Compound & Space group & System & Functional & Result & experimental value \\
\hline
tetragonal lead titanate & - & +0.75% shear, axes [001] and [100] & DFT-r2SCAN & energy relative to the unstrained structure 0.120 meV per atom; shear component of the stress tensor 0.385 GPa & - \\
AuPd$_{3}$ & I4/mmm & (100) plane strained biaxially by -1.5% & DFT-r2SCAN & electronic density of states near the Fermi level (within about 0.2 eV) 1.460 states/eV per atom; avg. Fermi velocity v$_{F}$ 2.483 10⁵ m/s; energy relative to the unstrained structure 2.093 meV per atom; mean biaxial stress (tension positive) -1.600 GPa & - \\
GaNbO4 & I-4 & - & PET-OMAD-S (machine-learned potential) & atomic volume 25 A^3/atom & GaNbO4 (C2): volume 12.59 Å³/atom (diffraction) \\
K$_{2}$Cs$_{2}$OI$_{2}$ & I4/mmm & - & SCAN & formation enthalpy -1.6 eV/atom & - \\